Simulation summary

crystal & symmetry & case & theory & remark & result & experimental value \\
\hline
scandium niobate (ScNbO$_{4}$) & I$\bar{4}$m2, No. 119 & - & DFT (r2SCAN) & - & formation energy -3.37 eV per atom & - \\
magnesium plumbide (Mg$_{2}$Pb) & Fm$\bar{3}$m, No. 225 & at 2 GPa & DFT (r2SCAN) & - & volume 25.3 Å³ per atom & Mg2Pb (Fm-3m) at ambient pressure: volume = 26.38 Å³/atom (293 K, diffraction) \\
WSiC2 & P3m1 & - & PET-OMat-S (machine-learned potential) & - & elastic constant C44 46.06 GPa; Poisson's ratio (Hill average) 0.347; longitudinal speed of sound in a polycrystal 6.170 km/s; transverse speed of sound in a polycrystal 2.984 km/s; elastic Debye temperature 440.1 K & - \\
ZrPtSi & P4222 & +1% uniaxial strain along [100] & DFT (PBEsol) & - & volume 19.0 Å³ per atom & unstrained ZrPtSi (Pnma): volume = 16.17 Å³/atom (295 K, diffraction) \\
BaCaTi2O6 & Fm-3m & - & DFT (PBEsol) & - & Poisson's ratio (Hill average) 0.241; longitudinal speed of sound in a polycrystal 8.142 km/s; transverse speed of sound in a polycrystal 4.755 km/s; elastic Debye temperature 684.9 K & - \\
Al$_{2}$CoRu & P4/mmm, No. 123 & under uniaxial strain of +1.5% in the [001] direction & DFT (PBEsol) & - & calculated band gap 0.00 eV & - \\
MgO$_{2}$Zn & R$\bar{3}$m, No. 166 & under uniaxial strain of +1% in the [0001] direction & DFT (PBEsol) & - & mean transverse strain -0.236 % & - \\
PbSSnTe & R3m, No. 160 & biaxially strained by +2.4% in the (11$\bar{2}$0) plane & DFT (PBE) & - & strain normal to the (11-20) plane -1.576 % & - \\
Pb4C3Ge & Amm2 & -2% biaxial strain in the (010) plane & PET-MAD-S 1.6 (machine-learned potential) & - & volume 21.5 Å³ per atom & - \\
FeGeHf & P$\bar{6}$2m, No. 189 & biaxially strained by -2% in the (10$\bar{1}$0) plane & DFT (PBEsol) & - & volume 14.4 Å³ per atom & - \\
magnesium tin nitride (MgSnN$_{2}$) & P3m1, No. 156 & - & PET-OMat-S (machine-learned potential) & - & volume 14.5 Å³ per atom & - \\
AsBiNa$_{6}$ & P4/mmm, No. 123 & - & DFT (PBE) & doubtful & shear modulus (Hill average) 9.95 GPa; Young's modulus (Hill average) 25.83 GPa; elastic constant C11 41.60 GPa; elastic constant C12 2.99 GPa; elastic constant C13 19.22 GPa; elastic constant C33 25.16 GPa & - \\